Computed values

PBEsol0+SOC gives Zn3Hg2Mg2Te7 (space group R3m, rhombohedral) a computed smallest direct gap of 1.580 eV.
HSE06 hybrid DFT gives CdRb2F2Cl2 (space group I4/mmm, tetragonal) a computed smallest direct gap of 5.553 eV, a hole mass (harmonic mean over directions) of 3.730 m_e, a shear modulus (Hill average) of 12.30 GPa, a Young's modulus (Hill average) of 31.63 GPa, an elastic constant C11 of 53.16 GPa and an elastic constant C12 of 25.05 GPa.
GW (G₀W₀@HSE06) gives BSb (boron antimonide) (space group P42/mnm, tetragonal) a computed smallest direct gap of 1.411 eV.
Experimentally, Sr2Ta2O7 (Cmcm) at ambient pressure has a band gap of 4.6 eV. RS-DDH gives Sr2Ta2O7 (strontium pyrotantalate) (space group Cmcm, orthorhombic) (under an applied pressure of 10 GPa) a computed smallest direct gap of 5.036 eV.
HSE06 hybrid DFT predicts that Ga3InP3Sb (space group R3m, rhombohedral) ((0001) biaxial strain, ε = +1%) has a computed smallest direct gap of 0.354 eV, an energy relative to the unstrained cell of 2.295 meV/atom and a mean in-plane stress, positive in tension of 1.529 GPa.
DD-r2SCANH predicts that Al3InPAs3 (space group Pmm2, orthorhombic) has a computed smallest direct gap of 2.256 eV.
PBEsol+D3 gives Mg3Zn5S8 (space group P3m1) a computed smallest direct gap of 2.181 eV.
DFT-LDA gives SrNiF6 (space group R-3m) a computed smallest direct gap of 1.363 eV.
HSE06 hybrid DFT gives Al4N3P (space group I-42m, tetragonal) (cell parameters taken from Ga4N3P) a computed smallest direct gap of 2.208 eV.
rSCAN gives PbCd2S2Te (space group P3m1, trigonal) a computed smallest direct gap of 0.760 eV.
DD-RSH-CAM gives Ca2SrN2 (space group P-3m1, trigonal) a computed smallest direct gap of 3.146 eV.
DFT-LDA gives GaAl3As2PSb (space group Pm) (+1% biaxial strain in the (001) plane) (remark: doubtful: the gap is so narrow that the bands may be crossed or inverted) a computed smallest direct gap of 0.132 eV.
DFT-LDA gives Ga2CuLiSe2S2 (space group C2, monoclinic) ((010) biaxial strain, ε = +2.4%) a computed smallest direct gap of 1.094 eV.
Experiment gives unstrained GeBi2Te4 (R-3m) a band gap of 0.2 eV (0 K). revTPSS predicts that GeBi2Te4 (space group R-3m, rhombohedral) (-0.5% uniaxial strain parallel to [0001]) has a computed smallest direct gap of 0.665 eV.
HSE06 hybrid DFT gives Sn2Cs2BrCl5 (space group Cm, monoclinic) a computed smallest direct gap of 3.542 eV.
r2SCAN meta-GGA predicts that ScMoN3 (space group Ama2) has a computed smallest direct gap of 1.591 eV.